First-principles data

Formula, Space group, System, Method, Remark, Result, expt.
V₆AlSn, Pm-3, -, r2SCAN+rVV10, doubtful: it includes the strain energy of another functional's geometry, formation energy per atom -0.1 eV per atom, -
B₃N₂As, I-4m2, +2.25% uniaxial strain along [110], DFT (PBEsol), doubtful: two programs disagree under PBEsol, lattice thermal conductivity perpendicular to the c axis at room temperature 108.2 W/(m·K), -
TaVSi₂Sb₂, P4mm, -, DFT (PBEsol), -, bulk modulus 146 GPa, -
Si5C3Ge2, I-4m2, -0.8% biaxial strain in the (001) plane, HISS, -, electronic density of states near the Fermi level (within about 0.2 eV) 0.083 states/eV per atom; average in-plane stress (σxx + σyy)/2 (tensile > 0) -2.272 GPa, -
Ba₂VO₄, I4/mmm, -, rMS-RPBEl, -, net spin moment 0.1 μB/atom, -
rock-salt CdS, Fm-3m, +1% biaxial strain in the (110) plane, MACE-MPA-0 (machine-learned potential), -, E(ε) − E(0) 1.492 meV atom⁻¹; average in-plane stress (σxx + σyy)/2 (tensile > 0) 1.138 GPa, -
CsHg₂, Imma, -, AM05, doubtful: it includes the strain energy of another functional's geometry, formation energy per atom -0.2 eV per atom, -
ZrSeS₄, P2/m, -, rVV10, -, shear modulus (VRH average) 22.33 GPa; VRH-averaged elastic modulus E 55.89 GPa; Poisson's ratio νH in the Hill approximation 0.251, -
LaCr₂Si₂C, P4/mmm, -1% uniaxial strain along [001], r2SCAN meta-GGA, -, electronic density of states near the Fermi level (within about 0.2 eV) 0.556 states/eV per atom; E(ε) − E(0) 1.179 meV atom⁻¹; axial stress under uniaxial loading (tensile positive) -2.693 GPa, -
NaLiAg₂HfS₄, P-42m, "+2% biaxial strain in the (001) plane, other dimensions held", DSH, -, calculated Eg^dir 4.807 eV, -
Ni₂Ge, P6₃/mmc, -0.5% biaxial strain in the (11-20) plane, r2SCAN+rVV10, -, electronic density of states near the Fermi level (within about 0.2 eV) 0.572 states/eV per atom; E(ε) − E(0) 0.446 meV atom⁻¹; average in-plane stress (σxx + σyy)/2 (tensile > 0) -1.356 GPa, -
CaLaNi2Si4, Amm2, at 6 GPa, DFT (PBEsol), without LO-TO splitting, highest phonon wavenumber at q = 0 (without LO–TO splitting) 433 cm-1, -
half-Heusler TiPtGe, F-43m, -, evGW@r2SCAN, -, calculated electronic band gap 1.4 eV, -
Ti₂CuAg₃, P-6m2, -, PBEsol+DMFT, -, highest long-lived on-site d-electron moment in the paramagnetic (PM) phase 0.304 Bohr magnetons; largest instantaneous d-electron local moment 1.710 Bohr magnetons; quasiparticle mass enhancement factor m*/mb 1.256, -
Ba₃SiSeS₃O, R3m, -, MACE-MPA-0 (machine-learned potential), -, cell volume per atom 29 Å^3/atom, -
CdMgSTe, Pmm2, "-2.25% biaxial strain in the (100) plane, other dimensions held", DFT (PBEsol), doubtful, average ε∞ 6.246; static refractive index n(0) averaged over directions 2.499, -
Ta₂B, R3m, -, MACE-MPA-0 (machine-learned potential), doubtful: it relaxed to a cell whose proportions differ from the given one's by over 8%; without LO-TO splitting, highest phonon wavenumber at q = 0 (without LO–TO splitting) 731 cm-1, -
Ge₅C₃, R3m, -, MACE-MPA-0 (machine-learned potential), -, lowest optical phonon frequency at Γ (imaginary shown as negative) 45.22 cm-1, -
orthorhombic SnSe, Pnma, -1.6% uniaxial strain along [100], GW (G0W0@r2SCAN), -, calculated electronic band gap 1.0 eV, "unstrained SnSe (Pnma): band gap = 0.91 eV (300 K, optical absorption edge)"
delafossite YCuO₂, R-3m, -, r2SCAN+D3(BJ)-ATM, -, cell volume per atom 15 Å^3/atom, -
KLu₂FeSe₆, R-3, -, SOGGA, doubtful: it includes the strain energy of another functional's geometry, formation energy per atom -0.9 eV per atom, -
VW₂, I4/mmm, +1.5% shear strain between [001] and [110], MACE-MPA-0 (machine-learned potential), -, E(ε) − E(0) 0.898 meV atom⁻¹; shear stress 1.260 GPa, -
BaNiO₃, P6₃mc, +2% biaxial strain in the (0001) plane, DFT (PBEsol), -, cell volume per atom 13 Å^3/atom, unstrained BaNiO3 (P63mc): volume = 13.20 Å³/atom (diffraction)
NbRuIrCo, Pmmm, -, HSE06 hybrid DFT, doubtful: it includes the strain energy of another functional's geometry, formation energy per atom -0.3 eV per atom, -